{"compound": "CsCl-type AlRh", "method": "DFT-r2SCAN", "atomic volume [Å³/atom]": 13.2}
{"compound": "monoclinic NiRuSi₂", "space_group": "P2₁, monoclinic", "method": "DFT-r2SCAN", "atomic volume [Å³/atom]": 12.0}
{"compound": "Mg12CdAgIn2", "space_group": "I4/mmm", "method": "MACE-MPA-0 (machine-learned potential)", "atomic volume [Å³/atom]": 21.9}
{"compound": "rock-salt CaSe", "method": "DFT (LDA)", "atomic volume [Å³/atom]": 24.6}
{"compound": "orthorhombic IrSiTi", "space_group": "Pnma, orthorhombic", "method": "DFT-PBEsol", "atomic volume [Å³/atom]": 14.3}
{"compound": "rhombohedral NaNbO₃", "space_group": "R3c, rhombohedral", "method": "PET-OMat-S (machine-learned potential)", "atomic volume [Å³/atom]": 12.6, "expt.": "volume = 11.93 Å³/atom (84 K, diffraction)"}
{"compound": "CuAu-type NiPt", "method": "DFT-PBEsol", "atomic volume [Å³/atom]": 12.8}
{"compound": "monoclinic AlGaMg₂O₈Sc₂", "space_group": "Pm, monoclinic", "method": "SevenNet-l3i5 (machine-learned potential)", "atomic volume [Å³/atom]": 11.3}
{"compound": "rhombohedral CdSe₂Zn", "space_group": "R3m, rhombohedral", "method": "DFT-PBEsol", "atomic volume [Å³/atom]": 25.2}
{"compound": "WC-type NNb", "space_group": "P6̄m2, hexagonal", "method": "PET-OMAD-S (machine-learned potential)", "atomic volume [Å³/atom]": 10.7, "expt.": "volume = 10.44 Å³/atom (diffraction)"}
{"compound": "orthorhombic Ni₂Pt", "space_group": "Immm, orthorhombic", "method": "MEAM (force field)", "atomic volume [Å³/atom]": 12.3}
{"compound": "rhombohedral GaIn₄P₅", "space_group": "R3m, rhombohedral", "method": "DFT-r2SCAN", "atomic volume [Å³/atom]": 24.7}